At the r2SCAN meta-GGA level, CaCuPtSr (F-43m) (on the lattice of SrCaPtAu) (remark: without LO-TO splitting) shows a highest Γ-point phonon frequency of 173 1/cm.

At the r2SCAN meta-GGA level, Br6CaCs2Sr (Fm-3m) (remark: without LO-TO splitting) shows a highest Γ-point phonon frequency of 209 1/cm.

According to rVV10, HfMoS3Te (P3m1) (+1.6% biaxial strain in the (0001) plane) (remark: without LO-TO splitting) has a highest Γ-point phonon frequency of 363 1/cm.

At the PET-OMAD-S (machine-learned potential) level, Na2S4SnZr (P2/m) (remark: without LO-TO splitting) shows a highest Γ-point phonon frequency of 291 1/cm.

At the DFT (PBEsol) level, BaCaAu2Ag2 (P-3m1) (at 4 GPa) (remark: without LO-TO splitting) shows a highest Γ-point phonon frequency of 196 1/cm.

At the DFT (PBEsol) level, As2BiIn4N (R3m) (on the lattice of In4NAs2Sb) (remark: without LO-TO splitting) shows a highest Γ-point phonon frequency of 511 1/cm.

At the r2SCAN meta-GGA level, C2NiSc (Amm2) (remark: without LO-TO splitting) shows a highest Γ-point phonon frequency of 1394 1/cm.

At the r2SCAN meta-GGA level, Cd3MgO4 (P-43m) (remark: without LO-TO splitting) shows a highest Γ-point phonon frequency of 509 1/cm.

According to r²SCAN+D3(BJ), S2Se4Sn2Zr (C2/m) (remark: without LO-TO splitting) has a highest Γ-point phonon frequency of 308 1/cm.

According to DFT (PBEsol), AlInO4Zn (Imma) (remark: without LO-TO splitting) has a highest Γ-point phonon frequency of 646 1/cm.

At the r2SCAN meta-GGA level, CaO6SrZr2 (Imm2) (remark: without LO-TO splitting) shows a highest Γ-point phonon frequency of 792 1/cm.

At the HSE06 hybrid DFT level, Ti4IrAu (P4/mmm) (remark: without LO-TO splitting) shows a highest Γ-point phonon frequency of 364 1/cm.

According to PET-OMat-S (machine-learned potential), AlCaMg (P4/nmm) (at 2 GPa) (remark: without LO-TO splitting) has a highest Γ-point phonon frequency of 274 1/cm.

At the DFT (PBEsol) level, glaserite-type K3LuO8V2 (remark: without LO-TO splitting) shows a highest Γ-point phonon frequency of 955 1/cm.

According to PET-OMat-S (machine-learned potential), C2SSiTi4 (P-6m2) (remark: without LO-TO splitting) has a highest Γ-point phonon frequency of 610 1/cm.

At the DFT (PBEsol) level, LiSi2As3 (Imm2) (remark: without LO-TO splitting) shows a highest Γ-point phonon frequency of 414 1/cm.

At the rev-vdW-DF2 level, TeS2 (R-3m) (+3.6% uniaxial strain along [11-20]) (remark: without LO-TO splitting) shows a highest Γ-point phonon frequency of 277 1/cm.

According to HSE06 hybrid DFT, Ca2Ni2Zn (Immm) (+0.8% biaxial strain in the (100) plane) (remark: without LO-TO splitting) has a highest Γ-point phonon frequency of 207 1/cm.

At the rVV10 level, CIN (R3m) (at 3 GPa) (remark: without LO-TO splitting) shows a highest Γ-point phonon frequency of 2146 1/cm. Experiment gives CIN (R3m) at ambient pressure a highest zone-centre phonon of 2172 cm⁻¹ (78 K, Raman).

At the r2SCAN meta-GGA level, AsNa3Sb2Sr3 (P-62m) (on the lattice of Na3Ba3AsSb2) (remark: without LO-TO splitting) shows a highest Γ-point phonon frequency of 176 1/cm.

According to PET-OMat-S (machine-learned potential), W2B (ditungsten boride) (I4/mcm) (remark: without LO-TO splitting) has a highest Γ-point phonon frequency of 558 1/cm.

At the DFT (PBEsol) level, CdHg4SeTe4 (R3m) (+3% biaxial strain in the (11-20) plane) (remark: without LO-TO splitting) shows a highest Γ-point phonon frequency of 165 1/cm.

At the PET-OMat-S (machine-learned potential) level, EuHO (R-3m) (-3% biaxial strain in the (0001) plane) (remark: without LO-TO splitting) shows a highest Γ-point phonon frequency of 884 1/cm.

At the EAM (force field) level, TaAu5 (C2/m) (-1.5% biaxial strain in the (001) plane) (remark: doubtful: it relaxed to a cell whose proportions differ from the given one's by over 8%; without LO-TO splitting) shows a highest Γ-point phonon frequency of 128 1/cm.